DFT results

1. LiSbSe2 (P21/m): PET-OMat-S (machine-learned potential) (remark: doubtful) V/N 24 Å³ per atom
2. diamond cubic Si: LDA V/N 20 Å³ per atom; vs lab value: volume = 20.02 Å³/atom (diffraction)
3. Th$_2$FeReB$_8$ (Amm2): r²SCAN V/N 11 Å³ per atom
4. TiMo$_3$CN$_3$ (P3m1): GGA-PBEsol V/N 10 Å³ per atom
5. ordered GaAs$_{0.6}$Sb$_{0.4}$ (Cm): MACE-MPA-0 (machine-learned potential) V/N 26 Å³ per atom
6. PtNiSi$_2$ (Pmn2$_1$): GGA-PBEsol V/N 13 Å³ per atom
7. WSSe (Cm): r2SCAN+D3(BJ) V/N 19 Å³ per atom
8. ordered Al$_{0.5}$In$_{1.5}$GaTe$_2$S$_2$ (Pm): GGA-PBE V/N 28 Å³ per atom
9. Hf$_2$NbCN$_2$ (I4mm): GGA-PBEsol V/N 11 Å³ per atom
10. Sr2AlTaO6 (P4/mcc): GGA-PBEsol V/N 12 Å³ per atom
11. KLaZrTiO$_6$ (I$\bar{4}$): MACE-MPA-0 (machine-learned potential) V/N 13 Å³ per atom
12. ScYGeSiO7 (P1): SevenNet-0 (machine-learned potential) V/N 13 Å³ per atom
13. rutile VO$_2$ (P4$_2$/mnm): GGA-PBE V/N 10 Å³ per atom; vs lab value: volume = 9.77 Å³/atom (diffraction)
14. Mg$_6$AlSn (P$\bar{6}$m2): r²SCAN V/N 21 Å³ per atom
15. CoFe (P21/m): EAM (force field) V/N 11 Å³ per atom; vs lab value: CoFe (Pm-3m): volume = 11.66 Å³/atom (diffraction)
16. ordered HgS$_{0.5}$Te$_{0.5}$ (P3m1): MACE-MPA-0 (machine-learned potential) V/N 32 Å³ per atom